| Compound | Symmetry | Case | Theory | Remark | Result | experiment |
|---|---|---|---|---|---|---|
| hexagonal Ti$_3$Sn | - | - | vdW-DF3-opt1 | - | DOS within ~0.2 eV of E$_F$ 1.089 states/eV per atom | - |
| kawazulite (Bi$_2$Te$_2$Se) | - | +3.6% shear strain between [11-20] and [1-100] | PET-MAD-S 1.6+D3(BJ) (machine-learned potential) | without LO-TO splitting | highest-frequency Γ mode without LO–TO splitting 151 cm-1 | unstrained Bi2Te2Se (R-3m): highest zone-centre phonon 157.7 cm⁻¹ (8 K, Raman scattering) |
| tetragonal CaGeP$_2$ | I$\bar{4}$2d, No. 122 | - | r²SCAN-L | - | volume per atom 23 A^3/atom | - |
| tetragonal CdHg$_2$Zn$_2$Te$_5$ | I$\bar{4}$m2, No. 119 | - | MACE-MPA-0 (machine-learned potential) | - | formation enthalpy -0.4 eV atom⁻¹ | - |
| ZnHfS3 | R-3c | - | DFT-HSE06 | - | formation enthalpy -1.3 eV atom⁻¹ | - |
| monoclinic Zn$_4$S$_2$SeTe | Pm, No. 6 | -1.6% uniaxial strain along [100] | DFT-r2SCAN | - | lowest optical phonon frequency at Γ (imaginary shown as negative) 48.35 cm-1; ⟨ε$_∞$⟩ 6.255; directionally averaged long-wavelength refractive index 2.501 | - |
| rhombohedral Au$_2$Ag$_2$SnSb | R3m, No. 160 | - | PET-OMAD-S (machine-learned potential) | without LO-TO splitting | highest-frequency Γ mode without LO–TO splitting 155 cm-1 | - |
| AlTe | I4/mcm | - | DFT-HSE06 | - | formation enthalpy -0.2 eV atom⁻¹ | - |
| MgY2ScAs | P4/mmm | - | DFT-PBEsol | - | formation enthalpy -0.4 eV atom⁻¹ | - |
| Ga4BrCl3 | Cm | - | HSE06+D3(BJ) | doubtful: it relaxed to a cell whose proportions differ from the given one's by over 8% | formation enthalpy -0.8 eV atom⁻¹ | - |
| Na2SrSnBr6 | R3 | - | TPSSh | - | calculated E$_g$ 4.2 eV | - |
| monoclinic BaAgBiSe$_3$ | P2$_1$/m, No. 11 | - | mTASK | doubtful | hole effective mass m$_h$* harmonically averaged over directions 1.163 m0 | - |
| Ti3NbAl4 | Pm | - | AM05 | doubtful: it includes the strain energy of another functional's geometry | formation enthalpy -0.4 eV atom⁻¹ | - |
| tetragonal Mg$_2$CdZn$_2$S$_5$ | I$\bar{4}$m2, No. 119 | - | optB86b-vdW | - | volume per atom 22 A^3/atom | - |
| hexagonal SiGe | P6$_3$mc, No. 186 | +0.5% biaxial strain in the (10-10) plane | DFT-HSE06 | without LO-TO splitting | highest-frequency Γ mode without LO–TO splitting 419 cm-1 | Si0.5Ge0.5 (diamond-type random alloy, Fd-3m): highest zone-centre phonon 490 cm⁻¹ (film, 300 K, Raman scattering) |
| NiCuC4N4 | Cmcm | - | r²SCAN+D3(BJ) | - | maximum atom-resolved spin moment 0.707 μ_B | - |
| monoclinic SrCa$_4$CdSe$_6$ | C2/m, No. 12 | -1.2% biaxial strain in the (010) plane | mBEEF | - | calculated direct gap E$_g$,dir 2.657 eV | - |
| rhombohedral AsCrF$_6$ | R$\bar{3}$, No. 148 | - | DFT-r2SCAN | - | conduction-band effective mass 1.03 m0 | - |
| hexagonal Hf$_4$GaC$_2$Se | P$\bar{6}$m2, No. 187 | - | DFT-PBEsol | - | calculated E$_g$ 0.0 eV | - |
| rhombohedral magnesium sulphide (MgS) | R3m, No. 160 | - | DFT-PBEsol | - | ΔE (vs. P42/mnm phase) -26.58 meV per atom | - |
| Sn3SeS5 | P3m1 | +1.5% biaxial strain in the (0001) plane | HSE06+D3(BJ) | - | calculated E$_g$ 1.8 eV | - |
| cubic InZrCu$_4$ | F$\bar{4}$3m, No. 216 | - | DFT-r2SCAN | - | formation enthalpy -0.2 eV atom⁻¹ | - |
| rhombohedral BeCdZn$_2$O$_4$ | R3m, No. 160 | - | DFT-PBEsol | - | calculated E$_g$ 0.4 eV | - |
| CsIO3 | R3m | - | DFT-r2SCAN | - | lowest optical phonon frequency at Γ (imaginary shown as negative) 78.46 cm-1; ⟨ε$_∞$⟩ 3.189; directionally averaged long-wavelength refractive index 1.786; birefringence n$_∥$ − n$_⊥$ relative to the optic axis -0.115 | - |
| rhombohedral BeHg$_3$TeS$_3$ | R3m, No. 160 | - | DFT-r2SCAN | - | volume per atom 25 A^3/atom | - |
| orthorhombic SrCaTi$_2$O$_6$ | Imm2, No. 44 | - | mBEEF | doubtful: the cell and its end members may not have kept one structure | ΔH$_{mix}$ relative to CaTiO$_3$ (Imma) and SrTiO$_3$ (Imma) 8.030 meV per atom | - |
| rhombohedral InGa$_3$AlSb$_5$ | R3m, No. 160 | -1% biaxial strain in the (0001) plane | GAM | - | volume per atom 32 A^3/atom | - |
| α-As2Te3 | C2/m | -1.5% uniaxial strain along [001] | SCAN+rVV10 | - | elastic strain energy 0.837 meV per atom; tension-positive uniaxial stress -0.562 GPa | - |
| rhombohedral CuFe$_2$IO$_6$ | R3, No. 146 | - | DFT-PBEsol | - | maximum atom-resolved spin moment 3.480 μ_B | - |
| wolframite-type NiMoO4 | P2/c | +1% biaxial strain in the (010) plane | DFT-HSE06 | not the ground state | lattice parameter a 4.650 Å; unit cell dimension b 5.635 Å; unit-cell parameter c 4.898 Å; mass density 5.658 g cm⁻³; average nearest-neighbor distance 1.852 Å; smallest first-neighbour distance of nickel 2.049 Å | - |
| monoclinic Li$_4$Zr$_2$Se$_3$S$_3$ | Cm, No. 8 | - | vdW-DF-cx | - | calculated direct gap E$_g$,dir 1.004 eV | - |
| trigonal Cd$_5$HgS$_6$ | P31m, No. 157 | on the lattice of Cd5HgSe6 | DFT-PBEsol | - | calculated E$_g$ 0.5 eV | - |